Computed values

## In2AlPSb2 [Imm2], (010) face, 11.0 Å film
hybrid DFT (HSE06) results
remark: doubtful: the step to a band edge, which was taken from another method's bands, may not hold here
theoretical energy gap: 0.89 eV

## NiAuCu2In2 [P3m1], (11-20) face, 6.6 Å film
DFT (PBEsol) results
theoretical energy gap: 0.00 eV

## Lu2Pd2In [P4/mbm]
optB86b-vdW results
theoretical energy gap: 0.00 eV

## AlN [F-43m], (110) surface, 15.5 Å film
HSE06@PBE results
theoretical energy gap: 4.08 eV
experiment: bulk AlN (zinc blende, F-43m): band gap = 5.34 eV (indirect)

## PbSnSTe [R3m]
hybrid DFT (HSE06) results
theoretical energy gap: 0.31 eV

## Sb3As [R-3m]
HSEsol results
theoretical energy gap: 0.00 eV

## ordered Sn0.5Ge0.25Si0.25 [R3m], (11-20) face, 6.3 Å film, hydrogen-capped
PBE+D3(BJ) results
theoretical energy gap: 1.23 eV

## Al2GaB3N3P3 [P31m]
HSEsol results
theoretical energy gap: 1.84 eV

## Zn, (10-10) surface slab, about 11 Å thick
PW91+SOC results
theoretical energy gap: 0.00 eV

## GeBiSbTe4 [Pm], 2D sheet, 1 layer
hybrid DFT (HSE06) results
theoretical energy gap: 0.58 eV
experiment: bulk GeBiSbTe4 (trigonal, R-3m): band gap = 0.2 eV

## ordered Ga0.25Al0.75P0.25As0.75 [Cm], (010) face, 8.0 Å film
SCAN results
theoretical energy gap: 1.46 eV

## Ba2PtH6 [Cmce]
DFT (r2SCAN) results
theoretical energy gap: 1.88 eV

## CoCuAl3 [P3m1], (11-20) face, 4.0 Å film
DFT-LDA results
theoretical energy gap: 0.00 eV

## Sb2Se3 [Pnma]
hybrid DFT (HSE06) results
remark: doubtful: the k-points may have missed a band edge, or a crossing of bands
theoretical energy gap: 1.28 eV
experiment: band gap = 1.2 eV (orthorhombic)

## orthorhombic SiP2 [Pbam]
HSE06@PBE results
theoretical energy gap: 1.85 eV
experiment: optical gap = 1.89 eV (300 K, optical absorption)

## InGa2As2Sb [P3m1], (11-20) face, 6.4 Å film
r2SCAN+D3(BJ) results
theoretical energy gap: 0.55 eV

## Sc2YAlSi4O14 [C2]
DFT (r2SCAN) results
theoretical energy gap: 4.73 eV

## 2H-Si, (10-10) face, 16.7 Å film, hydrogen-capped
PBE0@PBE results
remark: doubtful: differences from other cells or methods may come from unequal k-meshes, smearings or other settings
theoretical energy gap: 1.95 eV
experiment: bulk Si (4-layer polytype, P63/mmc): band gap = 1.2 eV (optical transmission)

## antifluorite Rb2Se [Fm-3m]
DFT (PBEsol) results
theoretical energy gap: 1.81 eV

## ordered NiSi0.5Ge0.5 [Pmc21], (010) face, 11.3 Å film
r2SCAN+rVV10 results
theoretical energy gap: 0.00 eV

## ordered Al0.25Ga0.75P [P-43m]
DFT (PBEsol) results
theoretical energy gap: 1.53 eV

## Si3GeO8 [C2]
DFT (PBEsol) results
theoretical energy gap: 4.60 eV

## InGaS3 [R3c], (11-20) face, 9.5 Å film
r2SCAN+D3(BJ) results
theoretical energy gap: 1.50 eV
experiment: bulk InGaS3 (P61): band gap = 2.73 eV (imaging spectroscopic ellipsometry)

## W3PdGe2Si3 [Fmm2]
DFT (PBEsol) results
theoretical energy gap: 0.00 eV